First-principles data

Crystal & Symmetry & Case & experiment & Functional & Result \\
\hline
Ca4La6IrPd39Al10 & Pmmm & (001) surface & - & r2SCAN & E$_{surf}$ 1.24 J/m^2 \\
beta-VAg$_{3}$O$_{4}$ & - & - & - & r2SCAN & density 5.99 g/cm3; decomposition energy (negative if stable) 38 meV per atom \\
NiTbSiH$_{2}$ & P6$_{3}$/mmc & - & - & r2SCAN & atomic volume 11.2 Å³ per atom \\
ZnMgPN$_{3}$ & Cc & - & - & a hybrid's calculation of manganese's light (HSE06 ΔSCF on r²SCAN+U's structure, scaled to measurement) & Mn²⁺ photoluminescence (PL) energy 1.74 eV \\
Mg31Zn8RuO40 & Cmmm & - & - & r2SCAN & density 4.45 g/cm3; decomposition energy (negative if stable) 37 meV per atom; cohesive energy E$_{c}$ 4.93 eV atom⁻¹ \\
1T-ZrSe2 & P-3m1 & - & smallest direct gap 1.61 eV & optB86b-vdW & calculated minimum direct band gap 1.03 eV \\
Mo7Sb8S14 & P3 & - & - & HSE06 & calculated energy band gap 0.78 eV \\
LiSc$_{12}$N$_{6}$H$_{11}$F$_{30}$ & P1 & - & - & r2SCAN & energy gain upon hole self-trapping 1.55 eV; energy of the self-trapped hole level above the valence band maximum 3.12 eV \\
orthorhombic Bi$_{2}$S$_{3}$ & - & - & band gap 1.3 eV (orthorhombic) & HSE06 & calculated energy band gap 2.02 eV \\
(100) ZrSiO$_{4}$ surface & I4$_{1}$/amd & on: cation & - & r2SCAN & E$_{ad}$ of H$_{2}$O on a metal(loid) cation -1.04 eV; E$_{ad}$ of NH$_{3}$ on a metal(loid) cation -1.20 eV; E$_{ads}$(H$_{2}$O) − E$_{ads}$(NH$_{3}$) on a metal or metalloid ion 0.16 eV \\
Ba2LuInTe5 & Cmc21 & - & - & the study of doping limits (r²SCAN+rVV10, against HSE06's band edges) & p-type pinning level E$_{pin}$ − E$_{VBM}$ -0.32 eV; n-type dopability limit below the conduction-band minimum (CBM) -0.04 eV \\
TiAgNa$_{2}$Cl$_{6}$ & P$\bar{3}$1c & - & - & r2SCAN & atomic volume 24.5 Å³ per atom \\